Within r2SCAN+rVV10, PdGeSb2S6 (C2/m) is found to have a formation enthalpy of -0.35 eV per atom. Zn2ZrTiTe6 (Pm) (spin-paired calculation) was studied in r2SCAN+rVV10, where its atomic volume equals 29.7 Å3/atom. BPF6 (Pmmn) was studied in r2SCAN+rVV10, where its net magnetic moment μ equals 0.00 μ_B/atom. Within PBEsol+DMFT at 600 K with a fixed double counting, paramagnetic, Cr2GaN (P63/mmc) (double counting: fixed, bands: pbesol, kelvin: 600) is found to have a band gap of the paramagnetic state from DMFT of 0.0 eV, a ratio of the DMFT effective mass to the band mass of 2.04, a γ_DMFT per f.u. of 22.4 mJ/(mol K²), a largest long-lived local moment along one axis in paramagnetic DMFT of 0.92 Bohr magnetons and a maximum root-mean-square z component of the instantaneous local moment in DMFT of 2.19 Bohr magnetons. Within DFT-r2SCAN, Ge2SiO6 (P42/mnm) is found to have a mass density of 5.66 g/cm³, a signed distance to the hull of all other phases (positive above) of 62 meV atom⁻¹ and an E_coh of 5.43 eV per atom. Within DFT-r2SCAN, Sr2GeO3 (P-3) is found to have a net magnetic moment μ of 0.00 μ_B/atom. Within r2SCAN+rVV10, ZrSb (Fm-3m) is found to have a net magnetic moment μ of 0.00 μ_B/atom. Cu4O3 (I41/amd) was studied in DFT-HSE06, where its calculated bandgap equals 2.50 eV. Experimentally, Cu4O3 (I41/amd) has a band gap of 1.5 eV (film, optical absorption). Within DFT-HSE06, Rb2HgSn (Cmcm) is found to have a calculated direct band gap of 0.64 eV and a calculated E_g^SOC of 0.50 eV. Within DFT-HSE06, CaY2Te4 (C2/m) is found to have a calculated direct band gap of 1.86 eV and a calculated E_g^SOC of 1.22 eV. AgTiIO6 (P312) was studied in DFT-HSE06, where its calculated direct band gap equals 2.11 eV and its calculated E_g^SOC equals 1.46 eV. Within r2SCAN+rVV10, B34O9S28 (P3) is found to have an atomic volume of 13.2 Å3/atom. Co3Ru (P-6m2) was studied in DFT-r2SCAN, where its net magnetic moment μ equals 0.00 μ_B/atom. YCu3O3 (P4/nmm) was studied in DFT-r2SCAN, where its atomic volume equals 12.3 Å3/atom. Within r2SCAN+U, a (110) slab of LiHg2Ni4AlO8 (P2/m) is found to have a surface energy σ of 1.13 J/m2. Within DFT-r2SCAN, Ag2IrWO6 (P-1) is found to have a formation enthalpy of -1.20 eV per atom. GaV12O30 (Pmm2) was studied in DFT-r2SCAN (remark: the magnetic order is undecided), where its maximum magnetic moment on an individual atom equals 0.19 Bohr magnetons, its J_s equals 0.02 T, its modulus of the electron spin polarization P(E_F) equals 56 % and its energy advantage of parallel spin alignment over the best alternative arrangement equals 0.0 meV per magnetic atom. Within DFT-r2SCAN, Sc5Ge2 (R-3m) is found to have a net magnetic moment μ of 0.66 μ_B/atom. TiNb2Fe4Sn (P4/mmm) was studied in DFT-r2SCAN, where its calculated bandgap equals 0.00 eV. Within r2SCAN+U, NaCoTaO4 (Pc) (remark: the magnetic order is undecided) is found to have a net magnetic moment μ of 0.14 μ_B/atom. BaSrGe4 (P-3m1) was studied in DFT-r2SCAN, where its bulk elastic modulus equals 50 GPa. YMg3N3 (Pnma) was studied in DFT-r2SCAN, where its net magnetic moment μ equals 0.00 μ_B/atom. Within r2SCAN+rVV10, SiSeF8 (P3) is found to have a mass density of 2.97 g/cm³, a signed distance to the hull of all other phases (positive above) of -10 meV atom⁻¹ and an E_coh of 4.09 eV per atom. Within r2SCAN+rVV10, tellurium disulfide (P-3m1) is found to have an atomic volume of 24.5 Å3/atom. CuGa2Si2 (R-3m) was studied in DFT-r2SCAN, where its atomic volume equals 17.9 Å3/atom. AgRuO(PO4) (Pnna) was studied in HSE06+D3, where its atomic volume equals 12.6 Å3/atom. MnCoIr2 (Pmma) was studied in DFT-r2SCAN, where its atomic volume equals 13.2 Å3/atom. Within PBEsol+DMFT at 600 K with a fixed double counting, La2FeNiSi2 (P-4m2) (double counting: fixed, kelvin: 600) is found to have a magnetic-ion contribution to the states at the poorer edge of the DMFT gap (0 if there is no gap or a wide band sets it) of 0.00 %. Within r2SCAN+U, lithium manganate(V) (Pnma) is found to have a shear modulus G of 32 GPa and a modulus of elasticity of 84 GPa. Al2MoO6 (P42/mnm) was studied in DFT-r2SCAN, where its formation enthalpy equals -2.71 eV per atom. Within DFT-HSE06, AgPN2 (I-42d) is found to have a formation enthalpy of -0.10 eV per atom. Within r2SCAN+rVV10, In8GeTe14 (P2221) is found to have a formation enthalpy of -0.35 eV per atom.